Calculated properties

According to our DFT code (PBE), the (111) surface of nickel at 150 °C has a lowest exchange energy with the second layer of 0.00 eV, a CO adsorption energy of -1.87 eV, a C-O stretch of atop CO of 2040 cm⁻¹ and a CO coverage of 0.50 ML.
According to r²SCAN+rVV10, W7Tc8 in Fm-3m has a calculated band gap of 0.0 eV.
According to r²SCAN+rVV10, hexagonal Fe$_3$GeTe$_2$ in P6$_3$/mmc has a formation energy of -0.1 eV/atom.
According to hybrid DFT (HSE06), trigonal Ca$_2$Ga$_2$Se$_2$S$_3$ in P$\bar{3}$m1 has a calculated least direct gap of 1.85 eV.
According to our DFT code (r²SCAN), germanium containing 10^19.45 gallium atoms per cm³ and grown at 700 °C (remark: an upper limit) has a log10 of the compensating charge per cm³ of 12.
According to DFT (r2SCAN), Si: the Si(001) surface with 3 Ge and 2 H added, and 1 Si removed, structure 2296ab has an energy from the start of -0.39 eV.
According to an estimate of Eu²⁺'s light (r²SCAN+U ΔSCF and a learned potential's force constants, scaled to measurement), rhombohedral NaBaI$_3$ in R$\bar{3}$ has an estimated energy of Eu²⁺'s 5d-4f emission of 2.81 eV.
According to our DFT code (r²SCAN), ZnSe containing 10^17.7 Li atoms/cm³, grown at 850 °C and anion richness 1 (0 = anion-poor, 1 = anion-rich) has a log10 of the holes per cm³ of 17.75, a log10 of the compensating charge per cm³ of 14.38 and a supersaturation of -0.973 eV.
At the DFT (r2SCAN) level, Cs2KPd2 in R-3 shows a largest atomic moment of 0.08 μB, a magnetisation of 0.00 T and a lead of parallel spins over the best other order of -7.3 meV per magnetic atom.
At the r²SCAN+U level, rock salt MnO in Fm$\bar{3}$m shows a density of 5.38 g/cm³ and an energy above competing phases of -104 meV/atom. As measured, MnO (Fm-3m) has a density of 5.44 g/cm³ (given as specific gravity).
According to Quantum ESPRESSO (PBE, charged gate), H|Si4|Cl at −2% strain with 19.7×10¹² holes per cm² has a gate voltage of -1.47 V and a capacitance-equivalent thickness of 1.76 nm.
According to HSE (33% exact exchange), GaN containing 10^17.3 Mg atoms/cm³, grown at 1400 °C and anion richness 1 (0 = anion-poor, 1 = anion-rich) has an acceptor level of 0.461 eV.
At the PET-MAD, on a structure that it relaxed and DFT didn't level, the (0001) surface of ScMo2CN2 in P63/mmc shows an adsorption energy of C by a learned potential, which relaxed the structure of 3.26 eV.
At the r²SCAN+rVV10 level, cubic BaZrO3 in Pm-3m shows a density of 6.23 g/cm³, an energy above competing phases of -73 meV/atom and a cohesive energy of 7.02 eV/atom. When BaZrO3 (Pm-3m) is measured, the density is 6.26 g/cm³ (cubic, theoretical (X-ray) density).
At the an estimate of Eu²⁺'s light (r²SCAN+U ΔSCF and a learned potential's force constants, scaled to measurement) level, orthorhombic RbSrBr$_3$ in Pnma shows an estimated energy of Eu²⁺'s 5d-4f emission of 2.89 eV.
At the DFT (PBE) level, orthorhombic ZrHgCdIn in Pmmm shows a density of 9.89 g/cm³, an energy above competing phases of -52 meV/atom, a cohesive energy of 2.57 eV/atom and a states at Fermi level of 0.38 per eV per atom.